First-principles data

AlNi (space group R-3m) by DFT (PBEsol) => average DOS within approximately ±0.2 eV of the Fermi level 0.391 states/eV per atom, average vF 6.435 10⁵ m/s, shear modulus (VRH average) 66.55 GPa, Hill Young's modulus EH 174.7 GPa, single-crystal elastic constant C11 239.9 GPa, single-crystal elastic constant C12 106.4 GPa; vs observed: AlNi (Pm-3m): shear modulus 71.5 GPa (polycrystal, 295 K); AlNi (Pm-3m): Young's modulus 183.1 GPa (ultrasonic pulse-echo)
Cu (space group Fm-3m) by DFT (r2SCAN) => average DOS within approximately ±0.2 eV of the Fermi level 0.285 states/eV per atom, average vF 11.42 10⁵ m/s, shear modulus (VRH average) 57.67 GPa, Hill Young's modulus EH 154.8 GPa, single-crystal elastic constant C11 201.9 GPa, single-crystal elastic constant C12 144.7 GPa; vs observed: shear modulus 46.4 GPa (polycrystal, 293 K, annealed electrolytic copper), Young's modulus 117 GPa (hard temper), C11 170 GPa (fcc, single crystal, listed beside 0 K calculations), C12 121.4 GPa (A1, single crystal, 298 K, adiabatic)
ScAl3 (space group Pm-3m), fixed ScPt3 cell by DFT (PBEsol) => average DOS within approximately ±0.2 eV of the Fermi level 0.278 states/eV per atom, average vF 8.275 10⁵ m/s, intraband plasma frequency ωp (isotropic average) 5.978 eV, orientationally averaged ρλ figure of merit 12.49 10⁻¹⁶ Ω m²
alpha-Sn, under biaxial strain of -3% in the (001) plane, other dimensions fixed by DFT (PBE) => average DOS within approximately ±0.2 eV of the Fermi level 0.042 states/eV per atom
body-centered cubic Rb, at a pressure of 8 GPa by DFT (r2SCAN) => average DOS within approximately ±0.2 eV of the Fermi level 0.978 states/eV per atom, average vF 5.282 10⁵ m/s
niccolite (NiAs), under biaxial strain of -1% in the (11-20) plane by DFT-LDA => average DOS within approximately ±0.2 eV of the Fermi level 0.565 states/eV per atom, average vF 5.666 10⁵ m/s, ΔE vs. the undeformed cell 1.885 meV atom⁻¹, direction-averaged in-plane stress σip (positive for tension) -2.320 GPa
Au by DFT-LDA => average DOS within approximately ±0.2 eV of the Fermi level 0.279 states/eV per atom, average vF 13.49 10⁵ m/s, shear modulus (VRH average) 25.88 GPa, Hill Young's modulus EH 74.39 GPa, single-crystal elastic constant C11 216.6 GPa, single-crystal elastic constant C12 188.2 GPa; vs observed: shear modulus 28 GPa (hard), Young's modulus 80 GPa (fcc, 298 K), C11 192.44 GPa (single crystal, 296.5 K), C12 157 GPa (fcc, single crystal, 298 K)
TaRhAl2 (space group P4/mmm) by DFT (PBEsol) => average DOS within approximately ±0.2 eV of the Fermi level 0.521 states/eV per atom, average vF 4.971 10⁵ m/s, shear modulus (VRH average) 76.36 GPa, Hill Young's modulus EH 201.0 GPa, single-crystal elastic constant C11 268.3 GPa, single-crystal elastic constant C12 155.4 GPa
rock-salt ZrN (space group Fm-3m) by optB88-vdW => average DOS within approximately ±0.2 eV of the Fermi level 0.342 states/eV per atom, average vF 9.978 10⁵ m/s, intraband plasma frequency ωp (isotropic average) 8.658 eV, orientationally averaged ρλ figure of merit 6.716 10⁻¹⁶ Ω m²; vs observed: ZrN (Fm-3m): plasma energy 7.35 eV (film, 295 K, Drude-Lorentz fit to published optical spectra)
Y2C (space group R-3m), at a pressure of 3 GPa by DFT (PBE) => average DOS within approximately ±0.2 eV of the Fermi level 0.910 states/eV per atom, average vF 2.321 10⁵ m/s
TiWN (space group P3m1) by DFT (PBE) => average DOS within approximately ±0.2 eV of the Fermi level 0.399 states/eV per atom, average vF 5.437 10⁵ m/s
TiTaAl2 (space group P4/mmm) by DFT-LDA => average DOS within approximately ±0.2 eV of the Fermi level 0.671 states/eV per atom
delta-TiH2 (space group Fm-3m), under biaxial strain of -1.5% in the (001) plane by DFT (r2SCAN) => average DOS within approximately ±0.2 eV of the Fermi level 0.439 states/eV per atom, average vF 2.236 10⁵ m/s, intraband plasma frequency ωp (isotropic average) 3.069 eV, intraband plasma frequency ωp (E ∥ ab) 3.096 eV, bare c-axis plasma frequency ωp,c 3.013 eV, orientationally averaged ρλ figure of merit 13.86 10⁻¹⁶ Ω m²
TiWCo6 (space group P-6m2) by DFT (PBEsol) => average DOS within approximately ±0.2 eV of the Fermi level 0.926 states/eV per atom, shear modulus (VRH average) 144.8 GPa, Hill Young's modulus EH 370.1 GPa, single-crystal elastic constant C11 479.8 GPa, single-crystal elastic constant C12 192.3 GPa, single-crystal elastic constant C13 153.8 GPa
RhPtTi2 (space group P4/mmm), fixed RhPtAl2 cell by DFT (PBEsol) => average DOS within approximately ±0.2 eV of the Fermi level 1.300 states/eV per atom, average vF 3.415 10⁵ m/s
Ta3NbC4 (space group P4/mmm) by DFT (PBEsol) => average DOS within approximately ±0.2 eV of the Fermi level 0.308 states/eV per atom, shear modulus (VRH average) 215.9 GPa, Hill Young's modulus EH 534.4 GPa, single-crystal elastic constant C11 611.9 GPa, single-crystal elastic constant C12 277.6 GPa, single-crystal elastic constant C13 123.3 GPa
MoVC2 (space group P-3m1) by PBE+SOC => average DOS within approximately ±0.2 eV of the Fermi level 0.731 states/eV per atom, average vF 3.090 10⁵ m/s
HfTiNbN3 (space group I4mm) by vdW-DF-cx => average DOS within approximately ±0.2 eV of the Fermi level 0.330 states/eV per atom
AuCuSn2 (space group P-3m1) by revPBE => average DOS within approximately ±0.2 eV of the Fermi level 0.348 states/eV per atom, average vF 11.13 10⁵ m/s, shear modulus (VRH average) 22.62 GPa, Hill Young's modulus EH 61.23 GPa, single-crystal elastic constant C11 89.70 GPa, single-crystal elastic constant C12 64.97 GPa
TiWC (space group R3m) by r2SCAN+rVV10 => average DOS within approximately ±0.2 eV of the Fermi level 0.658 states/eV per atom, average vF 2.655 10⁵ m/s
B2 AuZn, at a pressure of 20 GPa by DFT (PBE) => average DOS within approximately ±0.2 eV of the Fermi level 0.219 states/eV per atom, average vF 15.21 10⁵ m/s
NiAs-type SnCu, under biaxial strain of -1.2% in the (0001) plane by DFT (r2SCAN) => average DOS within approximately ±0.2 eV of the Fermi level 0.300 states/eV per atom, average vF 11.64 10⁵ m/s, intraband plasma frequency ωp (isotropic average) 8.257 eV, intraband plasma frequency ωp (E ∥ ab) 8.596 eV, bare c-axis plasma frequency ωp,c 7.535 eV, orientationally averaged ρλ figure of merit 9.206 10⁻¹⁶ Ω m²
AuIn2 (space group Fm-3m) by DFT (PBE) => average DOS within approximately ±0.2 eV of the Fermi level 0.352 states/eV per atom, average vF 11.57 10⁵ m/s, intraband plasma frequency ωp (isotropic average) 7.110 eV, orientationally averaged ρλ figure of merit 11.78 10⁻¹⁶ Ω m²
HfTiCN (space group P3m1) by r2SCAN+D3(BJ)-ATM => average DOS within approximately ±0.2 eV of the Fermi level 0.475 states/eV per atom, average vF 3.581 10⁵ m/s
HfWN2 (space group P-6m2) by DFT (PBE) => average DOS within approximately ±0.2 eV of the Fermi level 0.155 states/eV per atom, average vF 2.616 10⁵ m/s
HfTa2C3 (space group I4/mmm) by DFT (r2SCAN) => average DOS within approximately ±0.2 eV of the Fermi level 0.275 states/eV per atom, shear modulus (VRH average) 224.4 GPa, Hill Young's modulus EH 541.4 GPa, single-crystal elastic constant C11 584.4 GPa, single-crystal elastic constant C12 207.2 GPa, single-crystal elastic constant C13 125.4 GPa
CsCl-type ZrRu, at a pressure of 6 GPa by DFT (r2SCAN) => average DOS within approximately ±0.2 eV of the Fermi level 0.257 states/eV per atom, average vF 7.759 10⁵ m/s
HfNbC2 (space group P4/mmm) by DFT (r2SCAN) => average DOS within approximately ±0.2 eV of the Fermi level 0.281 states/eV per atom, average vF 7.530 10⁵ m/s
Ti2Sn (space group P63/mmc) by DFT (PBE) (remark: doubtful) => average DOS within approximately ±0.2 eV of the Fermi level 0.650 states/eV per atom
HgZnP (space group F-43m) by AM05 => average DOS within approximately ±0.2 eV of the Fermi level 0.562 states/eV per atom, average vF 6.994 10⁵ m/s
BaZn2Si2 (space group I4/mmm) by DFT-LDA => average DOS within approximately ±0.2 eV of the Fermi level 0.186 states/eV per atom
AgCuGa (space group P3m1) by WC => average DOS within approximately ±0.2 eV of the Fermi level 0.303 states/eV per atom, average vF 9.788 10⁵ m/s